Calculated properties

## NpRu2Si2 [I4/mmm]
r²SCAN results
maximum magnetic moment on an individual atom: 3.61 μB
saturation magnetization: 0.00 T
absolute spin polarisation at the Fermi level: 0.0 %
FM stabilisation energy against the most favourable competing order: -95 meV per magnetic atom
experimental value: ordered moment 1.5 μB (for Np)

## LiLaSiSe4 [Ama2]
HSE06 results
computed band gap E_g: 2.68 eV

## SrBi2O6 [P-31m]
PET-OMat, on slabs that it relaxed and DFT didn't results
area-weighted surface energy ⟨γ⟩ from the Wulff construction (MLIP-relaxed slabs, no DFT relaxation): 0.67 J/m²
area fraction of the dominant facet family in the Wulff shape (slabs relaxed by MLIP only): 40 %
equilibrium crystal shape (ECS) flatness with MLFF-only slab relaxation: 1.23
equilibrium crystal shape (ECS) elongation from MLIP-only slab relaxations: 1
ECS sphericity from surface slabs optimised with an ML potential alone: 0.97

## ordered IrGe0.5Si0.5 [P21/m]
r²SCAN results
computed band gap E_g: 0.00 eV

## LiScRu4Sb2 [R-3m]
r²SCAN results
crystallographic density D_x: 9.52 g/cm³
E_coh: 4.86 eV per atom
density of states at the Fermi level: 0.437 per eV per atom

## Hf2IrPt5 [P-62m]
r²SCAN results
crystallographic density D_x: 19.83 g/cm³
formation energy ΔE_cp relative to the most competing phases: 64 meV per atom
E_coh: 7.07 eV per atom
density of states at the Fermi level: 0.62 per eV per atom

## Na3TlI4 [Cmmm]
r2SCAN+rVV10 results
heat of formation: -1.26 eV per atom

## tetragonal Mo5Si3
r2SCAN+rVV10 results
net spin moment: 0.00 Bohr magnetons per atom

## BeZr6I12 [R-3]
HSE06 results
computed direct band gap: 1.40 eV

## NdIrGe2 [Immm]
PBEsol results
average volume per atom: 19.4 Å3/atom

## Ba3BiAlO3 [P21/m]
r2SCAN+rVV10 results
heat of formation: -2.57 eV per atom

## (10-10) Y5AgSn3 surface [P63/mcm]
r²SCAN results
workfunction: 3.93 eV

## Li2ZrPtSb2 [P-4m2]
r2SCAN+rVV10 results
average volume per atom: 21.1 Å3/atom

## (11-20) BaAlSnH surface [P3m1]
r2SCAN+rVV10 results
surface energy per unit area: 0.91 J/m²

## Ta2CS [P63/mmc]
r2SCAN+rVV10 results
crystallographic density D_x: 12.46 g/cm³
formation energy ΔE_cp relative to the most competing phases: 109 meV per atom
E_coh: 7.71 eV per atom
density of states at the Fermi level: 0.37 per eV per atom

## Zn4P6N12S [I-43m]
r²SCAN results
crystallographic density D_x: 3.93 g/cm³
formation energy ΔE_cp relative to the most competing phases: -82 meV per atom
E_coh: 4.45 eV per atom
experimental value: density 3.86 g/cm³ (cubic, X-ray density from lattice parameter)

## Sr3GaAlAs4 [C2]
r2SCAN+rVV10 results
heat of formation: -1.11 eV per atom

## CdUO4 [Cmmm]
HSE06 results
computed direct band gap: 3.90 eV

## Li4PtIn [P6/mmm], (10-10) surface
r²SCAN results
surface energy per unit area: 0.70 J/m²

## Rb2SrCl4 [C2]
HSE06 results
computed band gap E_g: 6.18 eV

## YRh3B2 [P6/mmm]
r2SCAN+rVV10 results
average volume per atom: 13.0 Å3/atom

## Be3HCO3(OH) [P1]
r²SCAN results
heat of formation: -2.00 eV per atom

## Ga3InAs4 with a thickness of 0.7 µm and a doping concentration of 1 × 10¹⁵ cm⁻³
PBEsol results
formation energy relative to the binaries: 17.3 meV per atom

## LaRu3Si2 [P6/mmm]
PBE results
computed band gap E_g: 0.00 eV
experimental value: LaRu3Si2 (phase not stated): band gap 0 eV (a metal, no gap)